Computed values

BiNbO4 (bismuth niobate) (P-1, triclinic), (010) in-plane biaxial strain of +0.5% by HSE => calculated energy band gap 3.88 eV [experiment: unstrained BiNbO4 (P-1): band gap = 3.36 eV (powder, diffuse reflectance)]
PbCr3SnO9 (Cc) by PBE+U => unit-cell parameter a 7.898 angstrom, unit-cell parameter b 17.81 angstrom, length of lattice vector c 6.884 angstrom, angle between the a and c axes of the conventional cell 120.5 °
Br2Cl4KMoRb (C2, monoclinic), +1.2% axial strain in the [001] direction by HISS => calculated energy band gap 2.18 eV
C14H12O8S4 (P-1, triclinic) by LDA => calculated energy band gap 0.70 eV
FeH3Na (P6_3/mmc, hexagonal), spin-parallel state by r²SCAN => DOS within ~0.4 eV of EF 0.327 states/eV per atom, spin polarisation in the vicinity of the Fermi level -66.28 %
Cd5Se2Te5Zn2 (R3m, rhombohedral) by HSE => calculated energy band gap 1.08 eV
Bi2HfO6Pb (R3, rhombohedral) by GGA-PBEsol => hole eff. mass (directional harmonic avg.) 1.000 m0
SO2 (sulfur dioxide) (Aea2, orthorhombic), -1% axial strain in the [010] direction by HSE06+D3 => unit-cell parameter a 6.121 angstrom, unit-cell parameter b 5.895 angstrom, length of lattice vector c 6.290 angstrom, mass per unit volume 1.874 g cm⁻³, nearest-neighbor distance averaged over all atoms 1.423 angstrom, shortest center-to-vertex distance in the S coordination polyhedron 1.423 angstrom [experiment: SO2 (Aea2): a = 6.07, b = 5.94, c = 6.14 Å (143 K, diffraction, on the paper's own axes); unstrained SO2 (phase not stated): density = 1.928 g/cm³ (82 K)]
Cd2S5Se2Zn5 (R3m, rhombohedral) by GGA-PBEsol => hole eff. mass (directional harmonic avg.) 0.305 m0
Cu12SbSn3 (Fmm2, orthorhombic), same cell size and shape as Ag12Sn3Sb by GGA-PBEsol => nearest-neighbor distance averaged over all atoms 2.612 angstrom, Cu-site bond length averaged over the 12 nearest neighbours 2.955 angstrom
BrCl3Cs2I2Sn (Aem2, orthorhombic) by LDA (remark: doubtful: it includes the strain energy of another functional's geometry) => energy relative to the Fmm2 ordering 8.531 meV/atom
Ag2Rb2Se4Zr (C222, orthorhombic) by r²SCAN => electron effective mass m* 0.38 m0
HfK2Li2S4 (C2/m, monoclinic) by DD-RSH-CAM => calculated direct gap Eg,dir 3.213 eV
Pt2S2Se4Sn (P3m1, trigonal) by LDA => DOS within ~0.2 eV of EF 0.115 states/eV per atom
W2N (ditungsten nitride) (P-31m, trigonal) by r²SCAN => atomic volume 12.3 A^3/atom
hexagonal gallium telluride, under 6 GPa pressure by r²SCAN+D3(BJ) => calculated energy band gap 0.00 eV [experiment: GaTe (P63/mmc): smallest direct gap = 1.45 eV (film, optical transmission)]
As4BeMgPbSn (C2, monoclinic), ordered, space group C2 by HSE (remark: doubtful: it includes the strain energy of another functional's geometry) => energy relative to the I-4 ordering -6.012 meV/atom
AlPd5 (Cmmm, orthorhombic) by r²SCAN (remark: doubtful: the average over energy may be far from the value at the Fermi level itself, and can even change the other way) => DOS within ~0.2 eV of EF 0.819 states/eV per atom
AsAu2Cs4P (Amm2, orthorhombic), -0.8% axial strain in the [100] direction by GGA-PBEsol => hole eff. mass (directional harmonic avg.) 0.767 m0, E_strain 0.103 meV/atom, uniaxial tensile stress (negative in compression) -0.107 GPa
2H-CuO2Y (P6_3/mmc, hexagonal) by evGW0@r²SCAN => calculated energy band gap 4.08 eV [experiment: CuO2Y (phase not stated): optical gap = 3.5 eV]
BaGe3O4 (P-62c, hexagonal), (10-10) in-plane biaxial strain of +0.8% by PET-OMat-S (machine-learned potential) => atomic volume 17.9 A^3/atom
SrPd5Ga2 (Immm) by r²SCAN+D3(BJ) => DOS within ~0.2 eV of EF 0.286 states/eV per atom
Eu2STe (P4/mmm), +3% uniaxial strain along [100], other dimensions held by GGA-PBEsol (remark: doubtful: the average over energy may be far from the value at the Fermi level itself, and can even change the other way) => DOS within ~0.2 eV of EF 2.185 states/eV per atom
IrCo5 (P-62m), +2.4% shear strain between [1-100] and [0001] by LDA => DOS within ~0.2 eV of EF 1.455 states/eV per atom, spin polarisation in the vicinity of the Fermi level 14.72 %, maximum spin magnetic moment on a single atom 1.450 Bohr magnetons, E_strain 2.399 meV/atom, shear stress 2.989 GPa
GeO2Zn (P4mm, tetragonal) by r²SCAN+rVV10 => atomic volume 14.4 A^3/atom
As3O2S3 (I4/mmm, tetragonal) by rev-vdW-DF2 (remark: doubtful: the gap is so narrow that the bands may be crossed or inverted) => calculated direct gap Eg,dir 0.221 eV
C2SiTi (P-4m2, tetragonal) by GGA-PBEsol => frequency of the lowest Γ-point optical mode (negative values denote imaginary frequencies) 255.5 cm⁻¹
L12 Rh3Ti by HSE => atomic volume 13.7 A^3/atom [experiment: volume = 13.96 Å³/atom (diffraction)]
Hf6NO (P-3, trigonal) by r²SCAN => DOS within ~0.4 eV of EF 0.479 states/eV per atom, energy relative to the R-3 ordering 4.415 meV/atom
AsBa2BiLi2 (Pmma, orthorhombic) by HSE => calculated energy band gap 1.12 eV
N2NbTa (P-3m1, trigonal), (11-20) in-plane biaxial strain of +1.5% by AM05 (remark: doubtful) => mean Fermi velocity ⟨vF⟩ 4.518 10⁵ m/s
Ag3Cu4Ru (P2/m, monoclinic) by HSE => calculated energy band gap 0.00 eV